Computed values

| crystal | space group | system | functional | result | observed |
|---|---|---|---|---|---|
| LiInSe2 | I41/amd | - | PBEsol | elastic constant C44 25.41 GPa; Poisson's ratio (Hill average) 0.230; longitudinal speed of sound in a polycrystal 3.906 km/s; transverse speed of sound in a polycrystal 2.314 km/s; elastic Debye temperature 274.6 K | LiInSe2 (Pna21): Debye temperature = 265 K (calorimetric, adiabatic microcalorimetry from 2 K) |
| Zr4V2C3N3 | P3m1 | Mo_V (next to 6 N), 1-in-6 replacement | PBEsol | density of states within about 0.4 eV of the Fermi level 0.400 states/eV per atom; spin polarisation near the Fermi level 18.72 %; net spin moment of the cell 2.243 μB; largest spin moment on one atom 0.888 μB | - |
| Zr3Se4 | C2/m | (110) surface, film 10.4 angstroms in thickness | PBEsol | surface energy 0.87 J/m² | - |
| BeZnSn2As4 | I-4 | (100) surface, film 8.6 angstroms in thickness | r2SCAN | calculated smallest direct gap 0.923 eV | - |